First-principles data

We ran HSE03 on a neutral Ni vacancy defect (Vac_Ni) in Rh2NiAl4 (#166) (supercell size: 28 atoms) and found that its density of states within about 0.4 eV of the Fermi level is 0.261 states/eV per atom.
When neutral Sc on the Hf site (Sc_Hf) (site 1 of 3) in ScHf5N6 (#12) (vs. pure elements, 36 atoms/cell) is calculated with PET-MAD-S 1.6 (machine-learned potential), the formation energy is -0.98 eV.
When V4AgAuS8 (#8) is calculated with PBEsol, the density of states within about 0.4 eV of the Fermi level is 0.584 states/eV per atom and the energy of mixing from V2AuS4 and V2AgS4 in the Imm2 structure is -1.901 meV/atom.
We ran r2SCAN+D3(BJ)-ATM on Ru substituting for Al (Ru_Al) in Pt3Al (#140) (sublattice concentration 1/8) and found that its substitution energy is 3.72 eV.
We ran HSE06 on a (001) slab of TaV2Si6 (#21) (film 12.8 angstroms in thickness) (remark: doubtful: it includes the strain energy of another functional's geometry) and found that its surface energy is 2.44 J/m².
When the neutral O interstitial (O_i) in Zn3Se2Te (#156) (vs. pure elements, 48 atoms/cell) is calculated with r2SCAN, the formation energy is -0.32 eV.
When LiBa2PtO6 (#225) is calculated with r2SCAN-L, the density of states within about 0.4 eV of the Fermi level is 0.767 states/eV per atom.
We ran MACE-MPA-0 (machine-learned potential) on a (100) slab of Ti4VBi2 (#140) (film 10.4 angstroms in thickness) and found that its surface energy is 1.06 J/m².
When the (110) surface of Mg2Sc2Pd (I4/mmm) (4.6 Å film) is calculated with optB88-vdW (remark: doubtful: it includes the strain energy of another functional's geometry), the surface energy is 1.17 J/m².
We ran HSE06+D3 on a two-dimensional crystal of TiSn2S2Se4 (#12) (2-layer-thick film) and found that its calculated band gap is 0.69 eV.
We ran PBEsol on Co2Pt3Mn4 (#12) and found that its net magnetic moment is 1.74 μB per atom.
We ran HSE06 on Mo substituting for Nb (Mo_Nb) (3-fold site) in NbN (niobium(III) nitride) (#189) (sublattice concentration 1/18) and found that its density of states within about 0.4 eV of the Fermi level is 0.150 states/eV per atom.
We ran r2SCAN on LaIrO5 (#15) and found that its density of states within about 0.4 eV of the Fermi level is 0.416 states/eV per atom, its spin polarisation near the Fermi level is 32.33 % and its largest spin moment on one atom is 0.652 μB.
When Y6Zn5Al (#65) is calculated with r2SCAN, the lattice constant a is 5.045 Å, the lattice constant b is 15.16 Å, the lattice constant c is 7.162 Å, the density is 5.380 g/cm³, the mean distance to the nearest neighbour is 3.079 Å and the shortest distance between two atoms is 3.062 Å.
We ran HSE06 on Cs2RbNa15As6 (#157) (remark: doubtful: it includes the strain energy of another functional's geometry) and found that its energy of mixing from RbNa5As2 and CsNa5As2 in the P3m1 structure is 1.663 meV/atom.
When Ta substituting for Mo (Ta_Mo) in ordered V3W0.5Mo0.5 (#38) (sublattice concentration 1/4) is calculated with HSE03, the density of states within about 0.4 eV of the Fermi level is 1.018 states/eV per atom.
When a two-dimensional crystal of AsP (#166) (1-layer slab) is calculated with r2SCAN+D3(BJ), the calculated band gap is 2.18 eV. Experimentally, bulk AsP (alloy, Cmce) has a band gap of 0.23 eV (FTIR absorption).
We ran optB88-vdW on Ir substituting for Sr (Ir_Sr) in SrSnO3 (strontium tin oxide) (#74) (sublattice concentration 1/8) and found that its net spin moment of the cell is 3.026 μB and its largest spin moment on one atom is 2.328 μB.
We ran HSE06 on Al substituting for Zn (Al_Zn) in La2ZnN2 (#139) (sublattice concentration 1/5) and found that its substitution energy is -0.96 eV.
We ran HSE06 on α-Si3N4 (P31c) (remark: doubtful: it includes the strain energy of another functional's geometry) and found that its formation energy is -1.25 eV per atom. Experiment gives it a formation enthalpy of -828.9 kJ/mol (α).
When a (110) slab of BaZrF6 (barium fluorozirconate) (#67) (film 12.6 angstroms in thickness) is calculated with PBEsol, the ionization potential is 8.39 eV.
We ran LDA on ordered Na0.5Li0.5FeP (#99) and found that its density of states within about 0.4 eV of the Fermi level is 0.523 states/eV per atom.
We ran HISS on a (010) slab of FeGeOS (#19) (film 7.2 angstroms in thickness) and found that its largest spin moment on one atom is 3.349 μB.
When Pd substituting for Cd in stannite Cu2CdSiTe4 (I-42m) (1 in 4) is calculated with HSE06, the calculated widest gap near the Fermi level is 0.813 eV and the calculated gap between filled and empty levels is 0.000 eV.